Ba1 In1 Rb1 Te3 (space group Cmcm, No. 63) was studied in PBE, where its volume equals 45.2 Å³ per atom.
NiAlO3 (space group R3) was studied in r2SCAN+rVV10, where its volume equals 8.7 Å³ per atom.
Within r2SCAN, Co14 Pb7 Te6 Zr13 (space group R3, No. 146) is found to have a volume of 18.8 Å³ per atom.
Mn1 O7 V2 (space group C2, No. 5) was studied in r2SCAN+U, where its volume equals 12.4 Å³ per atom.
Mg1 Sc5 (space group R-3m, No. 166) was studied in r2SCAN, where its volume equals 24.7 Å³ per atom.
In experiments on NdCrO3 (Pnma), the volume is 11.33 Å³/atom (diffraction). orthorhombic neodymium orthochromite was studied in r2SCAN+U, where its volume equals 11.6 Å³ per atom.
Within r2SCAN+rVV10, Ba1 H4 O4 Pd1 (space group I4cm, No. 108) is found to have a volume of 11.5 Å³ per atom.
Mn2 O21 S6 (space group R3, No. 146) was studied in r2SCAN, where its volume equals 15.4 Å³ per atom.
Li1 S4 Ti2 (space group Fd-3m, No. 227) was studied in PBE, where its volume equals 18.8 Å³ per atom.
Ir1 O2 Rb3 (space group P42/mnm, No. 136) was studied in r2SCAN, where its volume equals 25.5 Å³ per atom.
Co3 Fe4 Rh1 (space group R-3m, No. 166) was studied in r2SCAN, where its volume equals 12.0 Å³ per atom.
YFe3Co2 (space group P6/mmm) was studied in r2SCAN, where its volume equals 14.5 Å³ per atom.
Fe15 Mn2 Y2 (space group R-3m, No. 166) was studied in r2SCAN, where its volume equals 14.0 Å³ per atom.
Within r2SCAN, ordered Cs0.5Rb0.5S (space group Imm2, No. 44) is found to have a volume of 40.5 Å³ per atom.
When V2O5 (Pmmn) is measured, the volume is 12.65 Å³/atom (diffraction). vanadia (space group I41, No. 80) was studied in r2SCAN, where its volume equals 23.3 Å³ per atom.
Cu2 Li1 Ti1 (space group Fm-3m, No. 225) was studied in r2SCAN, where its volume equals 13.2 Å³ per atom.
In the lab, Pb3Ga10GeO20 (C2/m) shows a volume of 12.95 Å³/atom (diffraction). Pb3Ga10GeO20 (space group C2/m) was studied in r2SCAN, where its volume equals 13.0 Å³ per atom.
SrCa4O5 (space group Immm) was studied in HSE06, where its volume equals 14.5 Å³ per atom.
Cd1 Ni4 Sm1 (space group F-43m, No. 216) was studied in PBEsol, where its volume equals 14.1 Å³ per atom.
Ga7 Li2 (space group C2/m, No. 12) was studied in r2SCAN, where its volume equals 18.9 Å³ per atom.
B2 O5 Sr1 Zn1 (space group C2, No. 5) was studied in PBE, where its volume equals 12.4 Å³ per atom.
Within r2SCAN+rVV10, Br6 Ca1 Pb1 Rb2 (space group P4/m, No. 83) is found to have a volume of 36.4 Å³ per atom.
Within r2SCAN, Ba2PbIrO6 (space group C2/m) is found to have a volume of 15.9 Å³ per atom.
H1 Mn2 O4 (space group Cc, No. 9) was studied in r2SCAN+U, where its volume equals 8.7 Å³ per atom.